C2N2Se (Pbca)
functional: r²SCAN
hole mass (harmonic mean over directions): 1.938 m_e

AlAu2F5 (Immm)
functional: PBEsol
density: 8.172 g/cm³
mean distance to the nearest neighbour: 1.980 Å
lattice constant a: 3.669 Å
lattice constant b: 5.846 Å
mean distance from the Au site to its 6 nearest neighbours: 2.510 Å

Al2InN7Sb4 (R3m)
functional: PBEsol
volume: 15.3 Å³/atom

C3MoTaTi (P3m1), under uniaxial strain of -3% in the [0001] direction
functional: r²SCAN
lattice constant a: 3.131 Å
lattice constant c: 7.365 Å
density: 9.584 g/cm³
mean distance to the nearest neighbour: 2.177 Å
shortest distance from Mo to its first shell of neighbours: 2.178 Å
longest distance from Mo to its first shell of neighbours: 2.191 Å

C6H16ClN (P31c), pressurized to 2 GPa
functional: CHGNet 0.3.0+D3(BJ) (machine-learned potential)
lowest optical phonon at the zone centre (negative if imaginary): 43.75 cm⁻¹

SrGaSiH (P3m1), +1.2% biaxial strain in the (10-10) plane
functional: MS2
mean electron mass: 0.27 m_e

Al2Ba2O9SnSr (P-3m1), +0.75% isotropic strain within the (0001) plane
functional: PET-OMat-S (machine-learned potential)
volume: 13.0 Å³/atom

CdSe3SnZn (Imm2)
functional: HLE17
computed band gap: 1.47 eV

Al2Co3 (P4/mmm)
functional: r²SCAN
net moment: 0.52 μB/atom

Co3Mo2NiPt2 (I-4m2)
functional: PET-OMat-S (machine-learned potential)
energy of formation: -0.09 eV/atom

Be6CdHgS8 (F-43m)
functional: PBEsol
energy of formation: -0.83 eV/atom

AuBe5-type Ni5U, +3% isotropic strain within the (111) plane
functional: r2SCAN+SOC
volume: 12.9 Å³/atom

C14H9I (Pnma)
functional: r2SCAN+D3(BJ)
lattice constant a: 23.13 Å
lattice constant b: 9.576 Å
lattice constant c: 4.804 Å
density: 1.898 g/cm³
mean distance to the nearest neighbour: 1.176 Å
shortest distance from H to its first shell of neighbours: 1.082 Å
measured: a = 23.161, b = 9.844, c = 4.833 Å (293 K, diffraction, on the paper's own axes)

AuIn2Ni3 (P6/mmm)
functional: PBEsol+DMFT
computed band gap: 0.00 eV

Cr2O3 (chromic oxide) (Immm), ++− spin pattern
functional: HSE06
net moment: 0.40 μB/atom

CoNbSi (R-3m)
functional: PBEsol
remark: without LO-TO splitting
top optical phonon: 351 cm-1

CrNiSb2 (P6_3/mmc), cell parameters taken from NiWSb2
functional: PBEsol
transverse speed of sound in a polycrystal: 2.231 km/s
elastic Debye temperature: 279.6 K

O12OsSb6 (R-3)
functional: rev-vdW-DF2
density of states within about 0.4 eV of the Fermi level: 0.318 states/eV per atom

Cs2RbMnO4 (Imm2), spins parallel
functional: LDA+U
net moment: 0.25 μB/atom

RuPtCoAl3 (P4mm)
functional: r²SCAN
net moment: 0.07 μB/atom

Ba2MgO6Rh (Fm-3m)
functional: HSE06
remark: not the ground state
net moment: 0.30 μB/atom

AgHfRhSn (F-43m)
functional: r²SCAN
density of states within about 0.2 eV of the Fermi level: 0.241 states/eV per atom
mean Fermi velocity: 3.213 10⁵ m/s
elastic constant C11: 149.5 GPa
elastic constant C12: 160.8 GPa
elastic constant C44: 62.15 GPa

C3Ge4NbSi6 (R3m)
functional: PBEsol
density of states within about 0.4 eV of the Fermi level: 0.283 states/eV per atom

Nb3Ta4 (P6/mmm)
functional: HSE06
computed band gap: 0.00 eV